Crystal; Symmetry; System; Method; Remark; Result; measured
MoAg6; Fm-3m; -; vdW-DF; -; "electronic DOS in a window of about ±0.2 eV centered on the Fermi energy 0.494 states/eV per atom; spin polarisation near the Fermi level -14.15 %; maximum site-projected spin moment 2.949 μ_B"; -
SnO; Pmn2_1; -3% isotropic strain within the (010) plane; HSE03; -; computed energy band gap 1.9 eV; unstrained SnO (P4/nmm): band gap 0.7 eV
LaCo2B2; I4/mmm; +1.6% isotropic strain within the (001) plane; r²SCAN; -; atomic volume 13 Å^3/atom; -
YNi2Al3; P6/mmm; -1.5% isotropic strain within the (11-20) plane; GGA-PBEsol; -; atomic volume 15 Å^3/atom; -
CdHg4S5; Imm2; -; GGA-PBEsol; -; bulk modulus 60 GPa; -
SbGaAl2N4; Pm; -; MACE-MPA-0 (machine-learned potential); -; formation energy from the elements -0.6 eV/atom; -
FePt3Ni2; P2/m; +0.8% biaxial strain in the (001) plane; GGA-PBEsol; -; "electronic DOS in a window of about ±0.4 eV centered on the Fermi energy 1.230 states/eV per atom; spin polarisation near the Fermi level -32.44 %; maximum site-projected spin moment 2.927 μ_B; energy difference ΔE with respect to the unstrained lattice 2.194 meV atom⁻¹; mean in-plane normal stress in the tension-positive convention 3.521 GPa"; -
SrPbCrNbO6; F-43m; -2.25% biaxial strain in the (001) plane, other dimensions held; PET-OMat-S (machine-learned potential); -; "energy difference ΔE with respect to the unstrained lattice 16.95 meV atom⁻¹; mean in-plane normal stress in the tension-positive convention -9.955 GPa"; -
Fe4Ni; I4/mmm; -; PET-OMat-S (machine-learned potential); -; formation energy from the elements 0.0 eV/atom; -
B2 ScAg; -; -; LDA; -; atomic volume 19 Å^3/atom; volume 19.86 Å³/atom (diffraction)
VFeBC; Pnma; -; GGA-PBE; -; "cell parameter a 5.990 Å; b-axis length 2.755 Å; unit-cell edge length c 8.093 Å"; -
AgCuAu2Sn2; Cmcm; -1.2% isotropic strain within the (001) plane; PET-OMat-S (machine-learned potential); -; atomic volume 20 Å^3/atom; -
TaNb3Se8; P2/m; -; LDA; -; atomic volume 21 Å^3/atom; -
LaCu3Pt2; P6/mmm; +1.6% uniaxial strain along [1-100]; GGA-PBEsol; -; "electronic DOS in a window of about ±0.2 eV centered on the Fermi energy 0.279 states/eV per atom; energy difference ΔE with respect to the unstrained lattice 1.731 meV atom⁻¹; uniaxial stress (tension positive) 2.219 GPa"; -
SrPbAsBr; Pmm2; -; PBE+D3(BJ); -; "density ρ 4.421 g/cm^3; average nearest-neighbor distance 2.871 Å; cell parameter a 4.287 Å; b-axis length 5.113 Å; unit-cell edge length c 7.705 Å; average of the 2 shortest interatomic distances from the Br site 2.956 Å"; -
Pt2Au; P-3m1; -; GGA-PBE; -; min. optical phonon freq. at Γ (imag. as negative) 54.49 1/cm; -
Ti3Ta5C4; P3m1; -; GGA-PBE; -; "cell parameter a 3.077 Å; unit-cell edge length c 19.80 Å; density ρ 11.21 g/cm^3; average nearest-neighbor distance 2.294 Å"; -
SrAl2ZrO6; P4/mmm; -; SevenNet-l3i5 (machine-learned potential); -; bulk modulus 188 GPa; -
Y4AgHg2Ga; R-3m; -; MACE-MPA-0 (machine-learned potential); -; min. optical phonon freq. at Γ (imag. as negative) 44.25 1/cm; -
Si2N2O; Cmc2_1; +2% uniaxial deformation along [001]; PET-OMat-S+D3(BJ) (machine-learned potential); -; "energy difference ΔE with respect to the unstrained lattice 4.305 meV atom⁻¹; uniaxial stress (tension positive) 5.865 GPa"; -
CoAsO3; R3c; +2% isotropic strain within the (0001) plane; GGA-PBEsol; -; strain perpendicular to the (0001) plane -1.684 %; -
Zn4ZrN2As2; P4/mmm; -; r2SCAN+SOC; doubtful; electronic DOS in a window of about ±0.2 eV centered on the Fermi energy 0.089 states/eV per atom; -
Se; P3121; -1.5% biaxial strain in the (0001) plane; PBEsol+D3(BJ); -; min. optical phonon freq. at Γ (imag. as negative) 136.8 1/cm; -
Hf2ZrO6; I4/mmm; under 8 GPa pressure; GGA-PBEsol; doubtful; directionally averaged hole effective mass (harmonic mean) 0.702 m₀; -
MnFe2Ni3; C2/m; -1.5% isotropic strain within the (100) plane; GGA-PBE; -; magnetic moment per atom 1.5 μB per atom; -
In2Ga2AlN5; R3m; -; RPBE; -; computed energy band gap 0.7 eV; -
AgPtCu; P3m1; -; EAM (force field); -; bulk modulus 147 GPa; -
ScY2AlO6; R3; -; MACE-MPA-0 (machine-learned potential); -; "Voigt–Reuss–Hill shear modulus 72.31 GPa; modulus of elasticity (Hill average) 189.0 GPa; stiffness matrix element C11 285.2 GPa; stiffness matrix element C12 137.2 GPa; stiffness matrix element C13 98.74 GPa; stiffness matrix element C33 242.3 GPa"; -
YLuO3; R-3c; -; HSE06@PBE; -; computed direct band gap 5.463 eV; -
CaLiBi; P4/nmm; -; RPBE+D3; -; computed direct band gap 0.811 eV; -
GeBi2Te4; -; 2D form, uniaxial Δa/a0 = +1%, with a the shortest lattice vector; PBE0@PBE; -; computed energy band gap 1.3 eV; -
gamma-Ge3N4; -; -; GGA-PBEsol; without LO-TO splitting; highest optical phonon frequency at Γ 826 1/cm; highest zone-centre phonon 856 cm⁻¹ (powder, Raman spectroscopy)